Calculated properties

Calculations on trigonal neodymium oxysulphide [No. 164] with Boltzmann equation in r2SCAN yield a wave-like tunneling fraction of the lattice thermal conductivity at 300 K from the Boltzmann transport equation with r2SCAN of 0.63 %, a ratio of maximum to minimum directional lattice thermal conductivity at 300 K from the Boltzmann transport equation with the r2SCAN functional of 1.43, a r2SCAN BTE phonon thermal conductivity κph in the direction of poorest heat conduction at 300 K of 10.92 W/(m K), an average phonon linewidth-to-frequency ratio at 300 K from the Boltzmann transport equation with r2SCAN of 1.22 % and an average lattice thermal conductivity at 300 K (r2SCAN) of 14.05 W/(m K).

Calculations on hexagonal LaHI2 [No. 194] with Boltzmann equation in r2SCAN+rVV10 yield a wave-like tunneling fraction of the lattice thermal conductivity at 300 K from the Boltzmann transport equation with r2SCAN of 0.62 %, a ratio of maximum to minimum directional lattice thermal conductivity at 300 K from the Boltzmann transport equation with the r2SCAN functional of 6.53, a κ_lat along the lowest-conductivity axis (T = 300 K, r2SCAN+rVV10) of 1.14 W/(m K), a mean phonon Γ/ω (r2SCAN+vdW, 300 K) of 1.3 % and an average κL at 300 K (BTE, r2SCAN) of 5.34 W/(m K).

Calculations on Ga2SnTe [I-42d] with Boltzmann equation in r2SCAN+rVV10 yield a wave-like tunneling fraction of the lattice thermal conductivity at 300 K from the Boltzmann transport equation with r2SCAN of 1.59 %, a ratio of maximum to minimum directional lattice thermal conductivity at 300 K from the Boltzmann transport equation with the r2SCAN functional of 1.15, a r2SCAN BTE phonon thermal conductivity κph in the direction of poorest heat conduction at 300 K of 8.45 W/(m K), an average phonon linewidth-to-frequency ratio at 300 K from the Boltzmann transport equation with r2SCAN of 1.20 % and an average κL at 300 K (BTE, r2SCAN) of 9.29 W/(m K).

With Boltzmann equation in r2SCAN+rVV10, we obtain for monoclinic Cu2CdSnTe3S [No. 8] a wave-like tunneling fraction of the lattice thermal conductivity at 300 K from the Boltzmann transport equation with r2SCAN of 2.00 %, a ratio of maximum to minimum directional lattice thermal conductivity at 300 K from the Boltzmann transport equation with the r2SCAN functional of 1.33, a r2SCAN BTE phonon thermal conductivity κph in the direction of poorest heat conduction at 300 K of 3.32 W/(m K), a mean phonon Γ/ω (r2SCAN+vdW, 300 K) of 2.1 % and an average κL at 300 K (BTE, r2SCAN) of 3.95 W/(m K).

Calculations on ZnAlON [Pmc21] with Boltzmann equation in r2SCAN yield a wave-like tunneling fraction of the lattice thermal conductivity at 300 K from the Boltzmann transport equation with r2SCAN of 0.42 %, a ratio of maximum to minimum directional lattice thermal conductivity at 300 K from the Boltzmann transport equation with the r2SCAN functional of 1.58, a r2SCAN BTE phonon thermal conductivity κph in the direction of poorest heat conduction at 300 K of 25.59 W/(m K), an average phonon linewidth-to-frequency ratio at 300 K from the Boltzmann transport equation with r2SCAN of 0.96 % and an average κL at 300 K (BTE, r2SCAN) of 31.22 W/(m K).

With Boltzmann equation in r2SCAN, we obtain for Ag2MgSiTe4 [I-42m] a wave-like tunneling fraction of the lattice thermal conductivity at 300 K from the Boltzmann transport equation with r2SCAN of 7.44 %, a ratio of maximum to minimum directional lattice thermal conductivity at 300 K from the Boltzmann transport equation with the r2SCAN functional of 1.42, a r2SCAN BTE phonon thermal conductivity κph in the direction of poorest heat conduction at 300 K of 0.94 W/(m K), an average phonon linewidth-to-frequency ratio at 300 K from the Boltzmann transport equation with r2SCAN of 3.88 % and an average κL at 300 K (BTE, r2SCAN) of 1.20 W/(m K).

Calculations on orthorhombic La2TiO5 with Boltzmann equation in r2SCAN yield a wave-like tunneling fraction of the lattice thermal conductivity at 300 K from the Boltzmann transport equation with r2SCAN of 20.32 %, a maximum-to-minimum directional phonon thermal conductivity ratio at 300 K from the r²SCAN functional of 2.28, a r2SCAN phonon thermal conductivity κph in the direction of poorest heat conduction at 300 K of 1.91 W/(m K), a mean relative phonon linewidth at 300 K (r2SCAN) of 4.5 % and an average κL at 300 K (BTE, r2SCAN) of 2.78 W/(m K).

With Boltzmann equation in r2SCAN, we obtain for ZnTa2O6 [P42/mnm] a wave-like tunneling fraction of the lattice thermal conductivity at 300 K from the Boltzmann transport equation with r2SCAN of 15.18 %, a maximum-to-minimum directional phonon thermal conductivity ratio at 300 K from the r²SCAN functional of 1.15, a r2SCAN phonon thermal conductivity κph in the direction of poorest heat conduction at 300 K of 4.07 W/(m K), a mean relative phonon linewidth at 300 K (r2SCAN) of 4.2 % and an average κL at 300 K (BTE, r2SCAN) of 4.47 W/(m K).

Calculations on trigonal MoTeS [No. 164] with Boltzmann equation in r2SCAN+D4 yield a wave-like tunneling fraction of the lattice thermal conductivity at 300 K from the Boltzmann transport equation with r2SCAN of 0.00 %, an average κL at 300 K (BTE, r2SCAN) of 29.22 W/(m K), a mean phonon Γ/ω (r2SCAN+vdW, 300 K) of 0.3 %, a κ_lat along the lowest-conductivity axis (T = 300 K, r2SCAN+rVV10) of 1.47 W/(m K) and a ratio of maximum to minimum directional lattice thermal conductivity at 300 K from the Boltzmann transport equation with the r2SCAN functional of 29.35.

Calculations on tetragonal ZrOTe [No. 129] with Boltzmann equation in r2SCAN+rVV10 yield a wave-like tunneling fraction of the lattice thermal conductivity at 300 K from the Boltzmann transport equation with r2SCAN of 1.00 %, a r2SCAN+rVV10 anisotropy ratio (max/min) of the lattice thermal conductivity at 300 K of 6.47, a r2SCAN BTE phonon thermal conductivity κph in the direction of poorest heat conduction at 300 K of 2.10 W/(m K), a mean phonon Γ/ω (r2SCAN+vdW, 300 K) of 1.7 % and an average κL at 300 K (BTE, r2SCAN) of 9.77 W/(m K).

Calculations on tetragonal CsTbTe4 [No. 125] with Boltzmann equation in r2SCAN yield a wave-like tunneling fraction of the lattice thermal conductivity at 300 K from the Boltzmann transport equation with r2SCAN of 9.40 %, a ratio of maximum to minimum directional lattice thermal conductivity at 300 K from the Boltzmann transport equation with the r2SCAN functional of 2.69, a r2SCAN BTE phonon thermal conductivity κph in the direction of poorest heat conduction at 300 K of 0.46 W/(m K), an average phonon linewidth-to-frequency ratio at 300 K from the Boltzmann transport equation with r2SCAN of 2.65 % and an average lattice thermal conductivity at 300 K (r2SCAN) of 0.982 W/(m K).

With Boltzmann equation in r2SCAN+rVV10, we obtain for MgHgZn2Te4 [I-42m] a wave-like tunneling fraction of the lattice thermal conductivity at 300 K from the Boltzmann transport equation with r2SCAN of 3.57 %, a ratio of maximum to minimum directional lattice thermal conductivity at 300 K from the Boltzmann transport equation with the r2SCAN functional of 1.30, a r2SCAN BTE phonon thermal conductivity κph in the direction of poorest heat conduction at 300 K of 1.83 W/(m K), an average phonon linewidth-to-frequency ratio at 300 K from the Boltzmann transport equation with r2SCAN of 1.95 % and an isotropically averaged lattice contribution to the thermal conductivity at 300 K (vdW-corrected r2SCAN) of 2.2 W/(m K).

With Boltzmann equation in r2SCAN+rVV10, we obtain for monoclinic CaSc2Te4 [No. 10] a wave-like tunneling fraction of the lattice thermal conductivity at 300 K from the Boltzmann transport equation with r2SCAN of 3.06 %, a ratio of maximum to minimum directional lattice thermal conductivity at 300 K from the Boltzmann transport equation with the r2SCAN functional of 2.09, a r2SCAN BTE phonon thermal conductivity κph in the direction of poorest heat conduction at 300 K of 2.77 W/(m K), an average phonon linewidth-to-frequency ratio at 300 K from the Boltzmann transport equation with r2SCAN of 1.61 % and an average κL at 300 K (BTE, r2SCAN) of 4.46 W/(m K).

With Boltzmann equation in r2SCAN, we obtain for benitoite (BaTiSi3O9) a wave-like tunneling fraction of the lattice thermal conductivity at 300 K from the Boltzmann transport equation with r2SCAN of 17.00 %, a ratio of maximum to minimum directional lattice thermal conductivity at 300 K from the Boltzmann transport equation with the r2SCAN functional of 1.77, a r2SCAN BTE phonon thermal conductivity κph in the direction of poorest heat conduction at 300 K of 2.50 W/(m K), a mean relative phonon linewidth at 300 K (r2SCAN) of 2.0 % and an average lattice thermal conductivity at 300 K (r2SCAN) of 3.14 W/(m K).

With Boltzmann equation in r2SCAN, we obtain for wurtz-kesterite Li2ZnSnS4 a wave-like tunneling fraction of the lattice thermal conductivity at 300 K from the Boltzmann transport equation with r2SCAN of 1.62 %, a ratio of maximum to minimum directional lattice thermal conductivity at 300 K from the Boltzmann transport equation with the r2SCAN functional of 1.28, a r2SCAN BTE phonon thermal conductivity κph in the direction of poorest heat conduction at 300 K of 6.91 W/(m K), an average phonon linewidth-to-frequency ratio at 300 K from the Boltzmann transport equation with r2SCAN of 1.21 % and an average lattice thermal conductivity at 300 K (r2SCAN) of 7.81 W/(m K).

Calculations on wurtzite-derived Mg2SbN3 [Cmc21] with Boltzmann equation in r2SCAN yield a wave-like tunneling fraction of the lattice thermal conductivity at 300 K from the Boltzmann transport equation with r2SCAN of 0.36 %, a ratio of maximum to minimum directional lattice thermal conductivity at 300 K from the Boltzmann transport equation with the r2SCAN functional of 1.25, a r2SCAN phonon thermal conductivity κph in the direction of poorest heat conduction at 300 K of 38.3 W/(m K), an average phonon linewidth-to-frequency ratio at 300 K from the Boltzmann transport equation with r2SCAN of 0.48 % and an average κL at 300 K (BTE, r2SCAN) of 41.67 W/(m K).

Calculations on tetragonal CuGa2AsTe2 [No. 119] with Boltzmann equation in r2SCAN+rVV10 yield a wave-like tunneling fraction of the lattice thermal conductivity at 300 K from the Boltzmann transport equation with r2SCAN of 0.39 %, a ratio of maximum to minimum directional lattice thermal conductivity at 300 K from the Boltzmann transport equation with the r2SCAN functional of 1.62, a r2SCAN BTE phonon thermal conductivity κph in the direction of poorest heat conduction at 300 K of 9.85 W/(m K), an average phonon linewidth-to-frequency ratio at 300 K from the Boltzmann transport equation with r2SCAN of 0.73 %, an average κL at 300 K (BTE, r2SCAN) of 13.92 W/(m K) and a mean phonon thermal conductivity κph at 300 K and 20 nm grain size calculated using r2SCAN with van der Waals corrections of 3.14 W/(m K).

Calculations on ScSnH [P-6m2] with Boltzmann equation in r2SCAN yield a wave-like tunneling fraction of the lattice thermal conductivity at 300 K from the Boltzmann transport equation with r2SCAN of 0.75 % and a mean relative phonon linewidth at 300 K (r2SCAN) of 2.2 %.

With Boltzmann equation in r2SCAN, we obtain for delta-aluminium oxide hydroxide [No. 31] a wave-like tunneling fraction of the lattice thermal conductivity at 300 K from the Boltzmann transport equation with r2SCAN of 1.00 %, a ratio of maximum to minimum directional lattice thermal conductivity at 300 K from the Boltzmann transport equation with the r2SCAN functional of 1.78, a r2SCAN BTE phonon thermal conductivity κph in the direction of poorest heat conduction at 300 K of 22.58 W/(m K), an average phonon linewidth-to-frequency ratio at 300 K from the Boltzmann transport equation with r2SCAN of 0.70 % and an average lattice thermal conductivity at 300 K (r2SCAN) of 29.25 W/(m K). Measurements on it find a thermal conductivity of 10.9 W/(m K) (polycrystal, 295 K, time-domain thermoreflectance).

With Boltzmann equation in r2SCAN+rVV10, we obtain for half-Heusler zirconium nickel stannide [No. 216] a wave-like tunneling fraction of the lattice thermal conductivity at 300 K from the Boltzmann transport equation with r2SCAN of 0.68 %, a ratio of maximum to minimum directional lattice thermal conductivity at 300 K from the Boltzmann transport equation with the r2SCAN functional of 1.00, a r2SCAN BTE phonon thermal conductivity κph in the direction of poorest heat conduction at 300 K of 18.44 W/(m K), a mean phonon Γ/ω (r2SCAN+vdW, 300 K) of 0.5 % and an average κL at 300 K (BTE, r2SCAN) of 18.44 W/(m K). Measurements on it find a thermal conductivity of 9 W/(m K) (half-Heusler, MgAgAs type, 298 K).

With Boltzmann equation in r2SCAN, we obtain for orthorhombic Y3GaO6 [No. 36] a wave-like tunneling fraction of the lattice thermal conductivity at 300 K from the Boltzmann transport equation with r2SCAN of 7.74 %, a ratio of maximum to minimum directional lattice thermal conductivity at 300 K from the Boltzmann transport equation with the r2SCAN functional of 1.66, a r2SCAN BTE phonon thermal conductivity κph in the direction of poorest heat conduction at 300 K of 4.37 W/(m K), a mean relative phonon linewidth at 300 K (r2SCAN) of 1.8 % and an average lattice thermal conductivity at 300 K (r2SCAN) of 5.73 W/(m K).

Calculations on ZnGaPS [R3m] with Boltzmann equation in r2SCAN yield a wave-like tunneling fraction of the lattice thermal conductivity at 300 K from the Boltzmann transport equation with r2SCAN of 0.32 %, a ratio of maximum to minimum directional lattice thermal conductivity at 300 K from the Boltzmann transport equation with the r2SCAN functional of 1.09, a r2SCAN BTE phonon thermal conductivity κph in the direction of poorest heat conduction at 300 K of 30.26 W/(m K), an average phonon linewidth-to-frequency ratio at 300 K from the Boltzmann transport equation with r2SCAN of 1.22 % and an average κL at 300 K (BTE, r2SCAN) of 31.21 W/(m K).

With Boltzmann equation in r2SCAN+rVV10, we obtain for triclinic Nb2Se9 [No. 2] a wave-like tunneling fraction of the lattice thermal conductivity at 300 K from the Boltzmann transport equation with r2SCAN of 9.61 %, a ratio of maximum to minimum directional lattice thermal conductivity at 300 K from the Boltzmann transport equation with the r2SCAN functional of 6.05, a r2SCAN BTE phonon thermal conductivity κph in the direction of poorest heat conduction at 300 K of 0.48 W/(m K), an average phonon linewidth-to-frequency ratio at 300 K from the Boltzmann transport equation with r2SCAN of 3.22 % and an average κL at 300 K (BTE, r2SCAN) of 1.35 W/(m K).

Calculations on orthorhombic K2AuP [No. 63] with Boltzmann equation in r2SCAN yield a wave-like tunneling fraction of the lattice thermal conductivity at 300 K from the Boltzmann transport equation with r2SCAN of 10.85 %, a ratio of maximum to minimum directional lattice thermal conductivity at 300 K from the Boltzmann transport equation with the r2SCAN functional of 1.28, a r2SCAN BTE phonon thermal conductivity κph in the direction of poorest heat conduction at 300 K of 1.03 W/(m K), an average phonon linewidth-to-frequency ratio at 300 K from the Boltzmann transport equation with r2SCAN of 4.34 % and an average lattice thermal conductivity at 300 K (r2SCAN) of 1.14 W/(m K).